Calculated properties

* Al3BaPt2Sr [Cm]: PBEsol heat of formation -0.77 eV per atom
* MgNd2Ni2(100) [P4/mbm], 3.7 Å slab: PBEsol nearest-neighbor distance averaged over all atoms 2.489 Å, height difference between the highest and lowest nuclei in the film 3.082 Å, shortest nearest-neighbor distance 2.325 Å
* ordered Sb2Se0.5Te2.5 [Cm], neutral Se antisite on the Te site (Se(Te)) (site 3 of 5), 30-atom host supercell: r²SCAN+D3(BJ) theoretical width of the largest electronic gap close to E_F 0.360 eV, theoretical HOMO-LUMO gap 0.360 eV
* Cu3FeO6 [Cmmm], N substitutional on O (N(O)) (4-fold site), 1-in-18 replacement: PBEsol+DMFT (remark: not the ground state) largest lasting magnetic moment of any d shell in the paramagnetic regime 3.917 Bohr magnetons, largest unscreened (instantaneous) d-shell local moment 4.025 Bohr magnetons
* trigonal dilithium hexafluorozirconate(10-11), 12.6 Å slab: PBEsol conduction band minimum below the vacuum level 3.30 eV
* Y2PdAs2 [P63mc], (10-10) surface, 11.0 Å film: r2SCAN workfunction 3.57 eV
* CaSc4Zn5(101) [P4/mmm], 9.9 Å slab: PET-OMat-S (machine-learned potential) surface energy per unit area 1.18 J/m^2
* NiPdSrZn [R3m]: r2SCAN N(E) within ~0.2 eV of E_F 0.434 states/eV per atom, average Fermi velocity 5.853 10⁵ m/s
* Al4NiPb4Pd3 [P-43m]: PET-OMat-S (machine-learned potential) volume 21.0 Å3/atom
* BaO32PbTa15 [R3]: vdW-DF3-opt2 volume 12.7 Å3/atom
* A15 AuTa3, Bi substitutional on Ta (Bi(Ta)), 1-in-24 replacement: TPSS N(E) within ~0.4 eV of E_F 0.976 states/eV per atom
* Ag2CuIn4 [C2/m], (001) surface, 16.2 Å film: LDA workfunction 4.38 eV
* BiS3Sb3Te3 [Pm]: r2SCAN (remark: doubtful: it includes the strain energy of another functional's geometry) heat of formation -0.18 eV per atom
* Na3TaS4 [I-42m], Ru substituting for Ta, 1 in 5: MACE-MPA-0 (machine-learned potential) energy of substitution 4.65 eV
* Ag2GaS4Sc [I-4], Zn substitutional on Ga (Zn(Ga)), 1-in-5 replacement: PBEsol energy of substitution 1.13 eV
* wolframite indium orthotantalate: r2SCAN lattice parameter a 4.848 Å, unit cell dimension b 5.811 Å, lattice constant c 5.179 Å, calculated density 8.190 g/cm^3, nearest-neighbor distance averaged over all atoms 1.967 Å, β (conventional cell) 91.30 °; vs lab value: a = 4.832 Å (powder XRD, on the paper's own axes)